First-principles data

We ran DFT (r2SCAN) on a (001) film of MgMnGe (about 13 Å thick, with Cd for the outermost Mg) (remark: doubtful) and found that its mean density of states in a window of roughly ±0.2 eV centred on E_F is 0.544 states/eV per atom and its DOS spin polarization near E_F is 12.55 %.
We ran optB88-vdW on C49 TiSi₂(0 0 1) surface (slab thickness = 3.5 Å) and found that its WF is 4.46 eV. In experiments on TiSi2 (Fddd), the work function is 3.95 eV.
When FeSi-type RuGe(0 0 1) surface (slab thickness = 12.0 Å) is calculated with PET-MAD-S 1.6+D3(BJ) (machine-learned potential), the specific surface energy is 2.28 J/m2.
When Al2AsPO8 [I-4] is calculated with DFT (LDA) (remark: doubtful: it includes the strain energy of another functional's geometry), the ΔH_f is -2.56 eV atom⁻¹.
When the (11-20) surface of MgSiN2 [R-3m] (4.2 Å film) is calculated with DFT (LDA), the ionization potential (IP) is 4.25 eV.
When orthorhombic ordered Cd₀.₅Hg₀.₂₅Zn₀.₂₅S [Amm2] is calculated with DFT (PBEsol), the longitudinal sound velocity v_l (polycrystalline) is 4.066 km/s, the transverse sound velocity v_t of the polycrystalline aggregate is 1.895 km/s and the Debye temperature from elastic constants is 221.8 K.
When the (110) surface of 3C-SiC [F-43m] (6.2 Å film, hydrogen-capped) is calculated with HSE06@PBE, the ionization potential (IP) is 5.78 eV.
When monoclinic ordered In₀.₂₅Ga₀.₇₅P₀.₅As₀.₅ [Pm] is calculated with PET-OMAD-S (machine-learned potential), the bulk modulus is 68 GPa.
We ran DFT (PBE) on rutile-type IrO₂(1 0 0) surface (slab thickness = 6.8 Å) and found that its average nearest-neighbour interatomic distance is 1.970 Å, its extent of the slab's atomic coordinates along the surface normal is 6.590 Å and its minimum distance between any two atoms is 1.966 Å.
We ran vdW-DF-cx on a neutral Nb-on-Ta antisite in TaNb3N4 [C2] (32-atom cell) and found that its mean density of states in a window of roughly ±0.4 eV centred on E_F is 0.110 states/eV per atom.
We ran DFT (r2SCAN) on Fe_{Ga} in tetragonal ordered In₀.₇₅Ga₀.₂₅Te [I-42m] (1 out of 4) and found that its substitution energy is 1.15 eV.
When monoclinic Mg₃Zn₂CdTe₆ [Cm] is calculated with GLLB-SC, the m_h* (harmonic average over directions) is 0.307 mₑ.
We ran hybrid DFT (HSE06) on a 2D sheet of monoclinic ordered SnS₁.₅Se₀.₅ [Cm] (N = 2 layers) and found that its electron affinity is 5.05 eV.
We ran DFT (r2SCAN) on Ba_{Sr} in α-ThSi2-type SrSi₂ (1 out of 10) and found that its mean density of states in a window of roughly ±0.4 eV centred on E_F is 0.290 states/eV per atom.
When a 2D sheet of trigonal HfSTe [P3m1] (N = 3 layers) is calculated with DFT (LDA), the WF is 5.05 eV.
We ran DFT (LDA) on CsCl-type TlI(1 1 0) surface [Pm-3m] (slab thickness = 8.9 Å) and found that its theoretical smallest direct gap is 1.725 eV. In the lab, bulk TlI (Cmcm) shows a band gap of 2.87 eV (single crystal, 2 K, polarised reflectance).